First-principles data

* cubic Mg4SnPbO8 in F-43m: SevenNet-l3i5 (machine-learned potential) shear modulus (Hill average) 50.37 GPa, Young's modulus (Hill average) 132.7 GPa, highest zone-centre vibration of the computed cell 657.1 cm⁻¹, energy of mixing from Mg2PbO4 and Mg2SnO4 in the Fd-3m structure 7.855 meV/atom, Poisson's ratio (Hill average) 0.318, longitudinal speed of sound in a polycrystal 5.894 km/s
* SiO2, (10-10) film, about 7 Å thick: r2SCAN+D3(BJ) ionization potential 7.63 eV
* 2H-molybdenum disulfide, neutral point defect Mo_i, S-rich environment, 24 atoms per supercell: rev-vdW-DF2 defect formation energy 5.38 eV
* monoclinic ScIn2Al3N6 in Cm: rev-vdW-DF2 hole mass (harmonic mean over directions) 1.225 m_e
* hexagonal HCdOCl in P63mc, point defect Br_Cl, 1/8 substitution: PBE substitution energy 0.35 eV
* RbTlO in P4/nmm, Cl substituting for O, 1 in 8: PBEsol (remark: doubtful: the moment doesn't fit the electron count, so bands are partly filled on this k-mesh) net spin moment of the cell 0.552 μB, largest spin moment on one atom 0.034 μB
* CaPdBr6 in R-3, Ag substituting for Pd, 1 in 4: PBE lattice constant a 6.716 Å, lattice constant c 18.65 Å, mean distance from the doped site to its 6 nearest neighbours 2.645 Å, change in volume per atom 0.992 %
* rhombohedral GaInAsSb in R3m: PBE lattice constant a 4.385 Å, lattice constant c 21.68 Å, density 5.259 g/cm³, mean distance to the nearest neighbour 2.655 Å, shortest distance between two atoms 2.630 Å
* monoclinic gallium selenide (GaSe) in C2/m, 2D form, 1-layer-thick film: HSE06@PBE calculated band gap 2.39 eV [experiment: GaSe (trilayer, P-6m2): band gap = 2.3 eV (few layers, film, 3 layers, scanning tunnelling spectroscopy)]
* orthorhombic CoNiGeSi in Pmc21, (010) slab, slab thickness = 11.8 Å: PBE surface energy 1.88 J/m²
* monoclinic GaNbSi2 in P21, (001) slab, slab thickness = 15.0 Å: PBE work function 4.60 eV
* α-Zr in P63/mmc, (0001) surface, 10.2 Å film: optB88-vdW work function 3.76 eV [experiment: Zr (P63/mmc): work function = 4.21 eV (polycrystal, thermionic)]
* Mg2CdHgTe4 in Cm, (010) surface, 4.7 Å film: HSE06@PBE calculated band gap 2.76 eV
* trigonal HfMoSe3Te in P3m1, neutral point defect Se_Hf, 24 atoms per supercell, pure elements as reference: r2SCAN+rVV10 defect formation energy 3.26 eV
* monoclinic Y3In3Ga2N8 in Cm: LDA density 7.307 g/cm³, mean distance to the nearest neighbour 2.226 Å, lattice constant a 21.11 Å, lattice constant b 3.253 Å, lattice constant c 5.741 Å, β of the conventional cell 96.09 °
* Ge2PBr, neutral point defect V_Br in a sheet, +2% in-plane biaxial strain, 32-atom supercell: PBE (remark: doubtful) work function 4.94 eV
* MgSiN2 in R3m: r2SCAN calculated widest gap near the Fermi level 1.917 eV, calculated gap between filled and empty levels 1.917 eV [experiment: MgSiN2 (wurtzite-type superstructure, orthorhombic, Pna21): band gap = 5.6 eV (powder, X-ray absorption and emission spectroscopy)]
* monoclinic Cu5Al3 in C2/m, point defect Fe_Cu (next to 2 Al and 10 Cu), 1/15 substitution: RPBE density of states within about 0.4 eV of the Fermi level 0.363 states/eV per atom, spin polarisation near the Fermi level -17.27 %, net spin moment of the cell 2.453 μB, largest spin moment on one atom 2.326 μB
* ZnSiO3 in C2/m, (100) surface, 14.9 Å film: revPBE ionization potential 6.13 eV
* orthorhombic silver(III) oxide (Ag2O3) in Fdd2, neutral point defect V_Ag, supercell of 30 atoms: PBEsol (remark: doubtful) largest spin moment on one atom 0.851 μB
* Ta2C, (11-20) film, about 8 Å thick, with Hf for the outermost Ta: r2SCAN work function 3.19 eV
* CdI2, S substituting for I in a sheet, under +1% of biaxial strain in its plane, 4.17% S: LDA net spin moment of the cell 1 μB, largest spin moment on one atom 0.685 μB
* trigonal GaAl2As3 in P3m1, (11-20) slab, slab thickness = 8.0 Å: HSE06@PBE ionization potential 5.63 eV
* Ti in P6/mmm: r2SCAN density of states within about 0.4 eV of the Fermi level 0.955 states/eV per atom